* Sc4PdIn3, film with its surfaces parallel to the (110) planes, about 9 Å thick (on the ordered crystal's own axes), with Al for the outermost In: r2SCAN calculated electronic band gap 0.0 eV
* ordered AgBr0.5I0.5 [P63mc, hexagonal], freestanding sheet, 1 layer: r²SCAN+D3(BJ) calculated electronic band gap 2.1 eV
* ordered HgSe0.4Te0.6 [Imm2, orthorhombic]: PBEsol calculated electronic band gap 0.0 eV
* Y2Ti2O5S2(101) surface [I4/mmm, tetragonal], 11.1 Å film: r²SCAN+rVV10 calculated electronic band gap 1.3 eV; vs experiment: bulk Y2Ti2O5S2 (I4/mmm): band gap 1.9 eV
* SrLaZn2Si2(11-20) surface [P-3m1, trigonal], 10.5 Å film: TASK calculated electronic band gap 0.0 eV
* AlB2-type CrB2(10-11) surface, 7.7 Å film: r2SCAN calculated electronic band gap 0.0 eV; vs experiment: bulk CrB2 (P6/mmm): band gap 0 eV (a metal, no gap)
* Pb2GeSe4 [Ama2, orthorhombic]: LAK calculated electronic band gap 1.8 eV; vs experiment: Pb2GeSe4 (α, monoclinic): band gap 1.42 eV
* NiAuIn2(10-10) surface [P-3m1, trigonal], 7.2 Å film: HSE06 calculated electronic band gap 0.0 eV
* Y5Au4Al [P4/mmm, tetragonal]: HSE06 calculated electronic band gap 0.0 eV
* HfMo2O8 [C2/m]: HSE06+D3(BJ) calculated electronic band gap 4.4 eV
* WIr, film with its surfaces parallel to the (110) planes, about 8 Å thick ({100} on the underlying cubic axes), with Ni for the outermost Ir: HSE06 calculated electronic band gap 0.0 eV
* IrRhGe4(100) surface [I41/amd, tetragonal], 8.3 Å film: HSE06 calculated electronic band gap 0.0 eV